Computed values

Compound	Symmetry	System	Theory	Result	experiment
BiRuO3	R3c	-1.5% uniaxial strain along [0001]	r²SCAN+rVV10	density of states within about 0.2 eV of the Fermi energy 0.618 states/eV per atom	-
IrCu₂Ni	No. 156	-	DFT-PBE	density of states within about 0.2 eV of the Fermi energy 1.101 states/eV per atom; spin polarization near the Fermi level -33.79 %; largest atomic spin magnetic moment 0.694 Bohr magnetons	-
MnSnSe₃	No. 146	+1% uniaxial strain along [0001]	WC	density of states within about 0.2 eV of the Fermi energy 0.416 states/eV per atom; spin polarization near the Fermi level 13.98 %; largest atomic spin magnetic moment 4.092 Bohr magnetons	-
ZrNbSi₂	No. 47	-	LDA (VWN)	density of states within about 0.2 eV of the Fermi energy 0.575 states/eV per atom	-
GeSc₂SeTe₃	No. 160	-	rev-vdW-DF2	density of states within about 0.2 eV of the Fermi energy 0.932 states/eV per atom	-
CsCl-type RuAl	-	-	optB88-vdW	density of states within about 0.2 eV of the Fermi energy 0.815 states/eV per atom; Fermi velocity averaged over the Fermi surface 5.466 10⁵ m/s; modulus of rigidity (Hill average) 101.7 GPa; Young's modulus (Voigt–Reuss–Hill average) 260.6 GPa; elastic stiffness c11 312.0 GPa; elastic stiffness c12 142.5 GPa	shear modulus 106 GPa (polycrystal, experimental column of Table 8), Young's modulus 267 GPa
ordered NaGaSe₁.₅Te₀.₅	No. 156	on the lattice of In2Ga2Se3Te	DFT (LDA)	density of states within about 0.2 eV of the Fermi energy 0.794 states/eV per atom	-
NbSbBr	P3m1	+0.5% biaxial strain in the (0001) plane	AM05	density of states within about 0.2 eV of the Fermi energy 0.704 states/eV per atom; Fermi velocity averaged over the Fermi surface 3.468 10⁵ m/s	-